Crystal	Space group	Case	Theory	Remark	Cell volume per atom [Å3/atom]	experimental value
MgCdHgS3	Imm2	-	DFT (PBEsol)	-	24.2	-
ZrRu2Sn	Fm-3m	-1% biaxial strain in the (001) plane	MACE-MPA-0 (machine-learned potential)	-	16.6	-
GaAlTeSSe	P1	-	MACE-MPA-0 (machine-learned potential)	-	27.1	-
MgZn3S2Se2	Amm2	-	DFT (PBEsol)	-	21.6	-
W2N	P63/mmc	-	HSEsol	-	11.8	-
K2ScSbTe3S	Pm	-2.4% axial strain in the [001] direction	MACE-MPA-0 (machine-learned potential)	-	32.0	-
NbAl3	P4/mmm	-	r2SCAN+SOC	-	16.5	-
Cu2GeS3	Imm2	+1.2% uniaxial strain along [001]	r2SCAN+rVV10	-	18.1	-
La4SnPb3O4	I4mm	-	HSE12s+SOC	-	23.9	-
SiCl3	R-3	8 GPa	HSE06+D3	-	21.2	-
ErFe2Si2	I4/mmm	-	SevenNet-l3i5 (machine-learned potential)	-	14.8	-
V3PdCu	Fmm2	-	DFT (PBEsol)	doubtful: it relaxed to a cell whose proportions differ from the given one's by over 8%	12.9	-
RbNa2TeF	P4/mmm	-	SevenNet-0 (machine-learned potential)	-	26.4	-
Zr4TiGa	P4/mmm	-	HSE06 hybrid DFT	-	20.9	-
BaPdAs2	Cmcm	-	optPBE-vdW	-	24.4	-
ordered Hf0.5Zr0.5C	Pmmn	-	r2SCAN+SOC	-	12.8	-
KNaMg2P2	P4mm	-	DFT-LDA	-	22.2	-
Cu2InBTe3Se	P1	-	PET-MAD-S 1.6 (machine-learned potential)	-	24.4	-
Sr2YBiO6	C2/m	-	r2SCAN meta-GGA	-	14.9	-
YZn2Ga2	I4/mmm	4.5 GPa	r2SCAN meta-GGA	-	17.1	-
TiWN2	Pmm2	-	DFT-LDA	-	9.5	-
LiCu2Rh3S6	R-3	-	PET-OMat-S (machine-learned potential)	-	15.4	-
wurtzite MgSe	P63mc	-	r2SCAN meta-GGA	-	26.2	-
Au2PtIn	I4/mmm	-	r2SCAN meta-GGA	-	17.6	-
Ga2In5As2Sb5	R3m	-	HSE06 hybrid DFT	-	31.4	-
InAl2BP4	Amm2	-	PET-MAD-S 1.6 (machine-learned potential)	-	19.4	-
ordered Sn0.5Ge0.5S2	P21	-	DFT (PBEsol)	-	25.8	-
Ti6PdSb2	P-62m	-	LAK	-	18.6	-
GaAl2B2Sb5	R3m	-0.5% axial strain in the [0001] direction	AM05	-	24.4	-
MnSiO3	R-3	+0.8% equibiaxial strain in (0001)	rigid-ion Morse (force field)	-	10.0	unstrained MnSiO3 (P-1): volume 11.50 Å³/atom (diffraction)
Mo6PtRh	Pm-3	-	HSE06 hybrid DFT	-	15.1	-
BeGaAlTe4	I-4	+0.8% equibiaxial strain in (001)	r2SCAN meta-GGA	-	29.3	-